Simulation summary

HSE06@PBE predicts that a sheet of W2MoTe2SSe3 (+0.75% biaxial strain in its plane) (remark: doubtful) has an IP of 5.1 eV.
GGA-PBE predicts that CrFeNi2 in P4mm has a mean atomic volume of 11 Å³/atom.
GGA-PBEsol predicts that Zr2NbWC4 in C2/m (ε_[100] = +2.4%, uniaxial) has a mean density of states in a window of roughly ±0.2 eV centred on E_F of 0.305 states/eV per atom, a strain energy E_s of 8.811 meV per atom and a σ (uniaxial, tension positive) of 10.42 GPa.
GW (G0W0@LDA) gives H4NBr phase IV a theoretical smallest valence-to-conduction band gap at the same k-point of 6.682 eV.
rev-vdW-DF2 gives ordered Si0.5Sn0.5 in F-43m (remark: doubtful) an electron effective mass of 0.03 mₑ.
PBE+D3(BJ) gives AuTe2I in Pmma (-1.5% biaxial strain in the (010) plane) a theoretical band gap of 0.0 eV.
Measurements on WMoS2Se2 (alloy, P63/mmc) find an optical gap of 1.74 eV (nanostructure, UV-Vis absorbance). PBE+D3(BJ) gives WMoS2Se2 in P3m1 (under biaxial strain of +0.5% in the (0001) plane) a theoretical smallest valence-to-conduction band gap at the same k-point of 1.389 eV.
MACE-MPA-0 (machine-learned potential) predicts that Sn3Si4Ge7 in R3m (ordering with R3m symmetry, 29% of pairs unlike) has a VRH shear modulus G of 27.90 GPa, a Young's modulus E in the Hill approximation of 73.00 GPa, a C11 of 103.8 GPa, a C12 of 44.64 GPa, a C13 of 40.99 GPa and a C33 of 110.8 GPa.
SevenNet-0 (machine-learned potential) predicts that InGaScAlSe6 in R3 has a mean atomic volume of 24 Å³/atom.
r²SCAN gives Co3Fe in Pm-3m (constrained to the Pt3Fe lattice) a magnetization M of 2.2 μB per atom.
PET-OMat-S (machine-learned potential) predicts that TaRuIrCo in Pmmm (ε_[100] = -0.8%, uniaxial) has a strain energy E_s of 0.571 meV per atom and a σ (uniaxial, tension positive) of -1.634 GPa.
When Cr3Ga (Pm-3n) is measured, the volume is 12.58 Å³/atom (diffraction). GGA-PBE predicts that Cr3Ga in Pm-3n has a mean atomic volume of 12 Å³/atom.
rSCAN gives ordered Ga0.75Al0.25P in P3m1 (ε_[0001] = +1%, uniaxial) an electron effective mass of 0.29 mₑ.
revTPSS predicts that KLaZr2O6 in I-42m ((001)-plane biaxial strain: +1.6%, cell clamped out of plane) has an electron effective mass of 1.62 mₑ.
r²SCAN predicts that Ta2W2CN3 in Imm2 (ε_[100] = -1.2%, uniaxial) has a mean atomic volume of 11 Å³/atom.
MACE-MPA-0 (machine-learned potential) predicts that Co2NiSn2S2 in C2/m (ε_[001] = -1%, uniaxial) has a strain energy E_s of 0.687 meV per atom and a σ (uniaxial, tension positive) of -1.402 GPa.